Task: estimate the HSE result for Heusler FeCo2In (Fm-3m).
Answer: cell volume per atom 14 Å3/atom
Experiment gives it a volume of 11.67 Å³/atom (diffraction).

Task: estimate the r²SCAN result for ScRh3B2 (scandium rhodium boride) (P6/mmm) (in the unit cell of YRh3B2) (remark: without LO-TO splitting).
Answer: ω_max(Γ) 582 cm⁻¹

Task: estimate the r²SCAN result for the Ba-Pd-In-Al compound BaPdInAl2 (I4mm).
Answer: ρ 5.719 g/cm3, mean NN distance 2.798 Å, cell parameter a 4.556 Å, length of lattice vector c 11.54 Å and avg. NN distance at the Al site (2 neighbors) 2.554 Å

Task: estimate the GGA-PBEsol result for Ca3BN3 (P4/mmm) (remark: without LO-TO splitting).
Answer: ω_max(Γ) 1695 cm⁻¹

Task: estimate the PET-MAD-S 1.6 (machine-learned potential) result for TaVB4 (P6/mmm).
Answer: cell volume per atom 8 Å3/atom

Task: estimate the vdW-DF2 result for Au5SiSb (P4/mmm).
Answer: density of states within about 0.2 eV of the Fermi energy 0.283 states/eV per atom

Q: What does HSEsol give for Sr2Cr3As2O2 (I-4m2)?
A: The theoretical band gap is 0.0 eV.

Q: What does MS2 give for Ga3PAs2 (P3m1) (+0.5% strain applied along the [0001] axis)?
A: The strain energy is 0.251 meV/atom and the uniaxial tensile stress (negative in compression) is 0.726 GPa.